Q: What does r²SCAN give for NaTi₂(AsO₄)₃ [R3̄c]?
A: The theoretical band gap is 2.98 eV.

Task: estimate the r²SCAN result for Ni₂HfRe₃O₁₂ [Cmmm].
Answer: total magnetic moment per atom 0.06 μB/atom

Q: What does r²SCAN give for the (012) facet of LuY₂CuO₆ [P1̄]?
A: The surface energy γ is 1.23 J m⁻².

Q: What does BEEF-vdW give for Ca₂AgZn₃As₄ [P3̄m1] (compare: mixture)?
A: The DFT formation energy E_form (BEEF-vdW) is -0.560 eV per atom, the standard deviation σ_BEEF of the formation energy E_f is 0.109 eV per atom, the ensemble error estimate for the energy with respect to the mixture of competing phases is 8 meV/atom and the share of ensemble functionals that energetically favor it over the mixture of competing phases is 0.00 %.

Q: What does r²SCAN give for Li₄WO₅ [P1̄]?
A: The electron self-trapping energy is 0.72 eV, the energy of the self-trapped electron level below the conduction band edge is 1.80 eV and the W-centered electron polaron level depth is 1.80 eV.

Q: What does PET-OMat corrected by r2SCAN+U, by classical dynamics give for LaCuO₃ [R3̄c]?
A: The activation energy for O diffusion with 2% O vacancies from MD with a DFT-corrected potential is 0.82 eV, the log₁₀ of the oxygen self-diffusion coefficient (or its upper limit) from molecular dynamics with a DFT-corrected interatomic potential at 1200 K with 2% of O sites vacant is -6.79 cm²/s and the log₁₀ of the 1200 K O ionic conductivity σ (O vacancy fraction 2%, may be an upper limit) is -1.19 log₁₀ of S/cm.

Q: What does r²SCAN give for CuNbO₃ [C2/m]?
A: The calculated density is 4.86 g/cc, the energy relative to competing phases is 52 meV/atom and the cohesive energy is 5.89 eV per atom.

Task: estimate the r²SCAN result for Zr₉Ga₂C₆ [P3̄1m].
Answer: calculated density 6.27 g/cc, energy relative to competing phases 73 meV/atom, cohesive energy 6.88 eV per atom and density of states at the Fermi energy 0.32 per eV per atom

Task: estimate the r²SCAN result for Y₂AlVO₆ [P2₁/c].
Answer: maximum on-site magnetic moment 1.46 Bohr magnetons, saturation magnetization 0.00 T and energy of the lowest non-ferromagnetic order relative to the ferromagnetic state -2 meV per magnetic atom

Task: estimate the r²SCAN result for Nb₇Ir₂₂Zn₇ [C2/m].
Answer: ΔH_f -0.55 eV per atom

Q: What does r2SCAN+rVV10 give for Li₁₄Cu₁₂Te₁₃ [R3]?
A: The calculated density is 5.73 g/cc and the cohesive energy is 3.32 eV per atom.

Task: estimate the r²SCAN result for BaAg₂GeS₄ [I4̄2m].
Answer: calculated density 4.85 g/cc, energy relative to competing phases -33 meV/atom and cohesive energy 3.85 eV per atom
In experiments on it, the density is 4.93 g/cm³ (tetragonal, calculated from X-ray cell).

Q: What does HSE give for Si₃Te₂O₁₂ [R3̄]?
A: The theoretical band gap is 4.97 eV.

Task: estimate the r²SCAN result for CoRuAlSi [P4mm].
Answer: ΔH_f -0.63 eV per atom

Q: What does r²SCAN give for Mg₆HgH₁₂ [R3̄]?
A: The calculated density is 2.61 g/cc, the energy relative to competing phases is 72 meV/atom and the cohesive energy is 2.22 eV per atom.

Q: What does r²SCAN give for double perovskite Ba2CdWO6 [Fm-3m]?
A: The ΔH_f is -2.65 eV per atom.

Q: What does r2SCAN+rVV10 give for TlSbO₃ [P6₃22]?
A: The ΔH_f is -1.43 eV per atom.

Q: What does r2SCAN+rVV10 give for Cs₅LaBi₄Te₁₀ [Cmcm]?
A: The volume is 40.8 Å^3/atom.

Q: What does HSE give for Bi₂GeTe₄ [R3̄m]?
A: The theoretical minimum direct band gap is 1.03 eV and the theoretical E_gap with SO coupling is 0.00 eV.
When it is measured, the band gap is 0.18 eV and the band gap is 0.2 eV.

Q: What does r²SCAN give for Sc₂₃TaSe₂₄S₂₄ [P1]?
A: The ΔH_f is -1.65 eV per atom.

Task: estimate the GGA-PBEsol result for TiMoN₂ [Pnma].
Answer: calculated density 7.54 g/cc, energy relative to competing phases 55 meV/atom and density of states at the Fermi energy 0.23 per eV per atom

Task: estimate the r²SCAN result for the (110) facet of WCrCo₂B₂ [Pmn2₁].
Answer: surface energy γ 3.28 J m⁻²

Q: What does r2SCAN+rVV10, against HSE06's band edges give for the H interstitial (Hᵢ) in MgBe₃Po₂Te₂ [P4̄m2]?
A: The trap depth of the deepest defect level, relative to the nearest band edge is 0.58 eV, the depth of the donor charge transition level from the CBM is 1.81 eV, the acceptor level above the VBM is 0.58 eV and the formation energy of H_i⁺ at the VBM is 1.42 eV.

Q: What does r²SCAN give for LiAlC [Pnma]?
A: The static permittivity ε_s in the screened Coulomb potential of a point charge is 12.4.